{"formula": "CdMg5O6", "sg": "C2/m", "case": "-0.75% isotropic strain within the (001) plane", "xc": "GGA-PBEsol", "strain energy [meV per atom]": 1.366, "average in-plane stress (σxx + σyy)/2 (tensile > 0) [GPa]": -2.662}
{"formula": "NiClI", "case": "isolated sheet", "xc": "GGA-PBEsol", "remark": "doubtful", "conduction band minimum below the vacuum level [eV]": 5.9}
{"formula": "ordered AlP0.5As0.25Sb0.25", "sg": "Pmm2", "xc": "PBE+D3(BJ)", "orientationally averaged effective hole mass (harmonic average) [m₀]": 0.368}
{"formula": "ZrSr2GeO6", "sg": "Fm-3m", "case": "at p = 5 GPa", "xc": "GGA-PBEsol", "ρ_calc [g/cm3]": 5.987, "average nearest-neighbor distance [Å]": 2.074}
{"formula": "Fe2BiLaO6", "sg": "R32", "case": "-2.4% isotropic strain within the (0001) plane", "xc": "r2SCAN meta-GGA", "magnetization M [μB per atom]": 0.8}
{"formula": "SiPCl", "sg": "P1", "case": "-0.8% uniaxial strain along [001]", "xc": "PBE+D3(BJ)", "remark": "doubtful: it relaxed to a cell whose proportions differ from the given one's by over 8%", "orientationally averaged effective hole mass (harmonic average) [m₀]": 0.356, "strain energy [meV per atom]": 0.505, "uniaxial stress σ (positive in tension) [GPa]": -0.756}
{"formula": "BiPtBa", "sg": "P213", "xc": "GGA-PBE", "mean atomic volume [Å^3/atom]": 34}
{"formula": "huntite-type Sc3YB4O12", "xc": "MACE-MPA-0+D3(BJ) (machine-learned potential)", "bulk modulus K [GPa]": 147}
{"formula": "ordered Hf0.5Ti0.5O2", "sg": "I-4m2", "case": "ε_biax = +2.4% in the (001) plane, all other strains zero", "xc": "r2SCAN meta-GGA", "calculated Eg^dir [eV]": 2.788}
{"formula": "GaAlAsSb", "sg": "R3m", "xc": "GGA-PBE", "remark": "doubtful: the gap is so narrow that the bands may be inverted", "conduction-band effective mass [m₀]": 0.05}
{"formula": "Sn3ZrS7Se", "sg": "P3m1", "xc": "DFT-LDA", "remark": "doubtful: the gap is so narrow that the bands may be inverted", "conduction-band effective mass [m₀]": 0.45}
{"formula": "ordered In0.5Ga0.5N", "sg": "P3m1", "xc": "SevenNet-0 (machine-learned potential)", "remark": "without LO-TO splitting", "top zone-centre optical mode [cm⁻¹]": 633}
{"formula": "ordered ScIn0.5Ga0.5O3", "sg": "R3", "xc": "GGA-PBEsol", "mean atomic volume [Å^3/atom]": 11}
{"formula": "Co2Si", "sg": "Pnma", "case": "spins ferromagnetic", "xc": "GGA-PBE", "mean atomic volume [Å^3/atom]": 11, "experiment": "Co2Si (Pnma): volume = 10.89 Å³/atom (diffraction)"}
{"formula": "CsCl-type sodium fluoride", "xc": "GGA-PBE", "remark": "doubtful", "orientationally averaged effective hole mass (harmonic average) [m₀]": 2.696}
{"formula": "rock salt hafnium(IV) carbide", "sg": "Fm-3m", "case": "+1.5% uniaxial deformation along [001]", "xc": "GGA-PBEsol", "DOS within ~0.2 eV of EF [states/eV per atom]": 0.144, "strain energy [meV per atom]": 3.908, "uniaxial stress σ (positive in tension) [GPa]": 7.120}